Simulation summary

trigonal Ba5Nb4O15 (No. 164) was studied in PET-MAD-S 1.6+D3(BJ) (machine-learned potential), where its V/N equals 14.3 Å³ per atom. Experimentally, it has a volume of 14.28 Å³/atom (298 K, diffraction).
Within PBEsol, orthorhombic Zn3SeTe2 (No. 25) is found to have a ΔE_f of -0.47 eV atom⁻¹.
Within r2SCAN, trigonal ordered In0.5Ga0.5As0.75Sb0.25 (No. 156) (remark: without LO-TO splitting) is found to have an ω_max(Γ) of 250 1/cm.
Within PBEsol, cubic NbRhGe (No. 216) is found to have a V/N of 17.2 Å³ per atom.
Ti2VSi3 (Amm2) (at 12 GPa) was studied in HSE06, where its calculated bandgap energy equals 0.00 eV.
Within r2SCAN, orthorhombic Ag4Al3 (No. 71) (+2% biaxial strain parallel to (001), zero out-of-plane strain) (remark: without LO-TO splitting) is found to have an ω_max(Γ) of 273 1/cm.
rhombohedral BaGeF6 (No. 148) was studied in PET-MAD-S 1.6 (machine-learned potential), where its ΔE_f equals -3.34 eV atom⁻¹.
Within PBEsol, monoclinic Fr2Li3IBr4 (No. 8) is found to have a V/N of 32.4 Å³ per atom.
Within HSE06, monoclinic AlPO4 (No. 4) (-1.2% (001) biaxial strain) is found to have a V/N of 15.7 Å³ per atom. As measured, unstrained AlPO4 (P3121) has a volume of 12.86 Å³/atom (diffraction).
Within LDA, rhombohedral ordered Hg0.4Zn0.6S (No. 160) is found to have a conduction-band effective mass of 0.08 m_0.
B3N2P (I-4m2) was studied in PET-MAD-S 1.6 (machine-learned potential), where its wavenumber of the lowest-lying optical phonon at the Brillouin zone centre (negative if imaginary) equals 374.2 1/cm.
cubic ordered Hf0.25Ti0.75N (No. 221) was studied in PBEsol, where its bulk resistivity at room temperature equals 16.9 μΩ-cm.
NiSnO3 (R-3) (-2.25% uniaxial strain along [11-20]) was studied in HSE06, where its V/N equals 11.0 Å³ per atom.
Within HSE06, tetragonal Pd4S (No. 114) (remark: without LO-TO splitting) is found to have an ω_max(Γ) of 344 1/cm.
Within r2SCAN, monoclinic ZnV2Te4 (No. 12) is found to have a mean bond length between the Zn site and its 6 nearest neighbours of 2.864 Å.
cubic BaMg4La (No. 216) was studied in BEEF-vdW, where its V/N equals 30.9 Å³ per atom.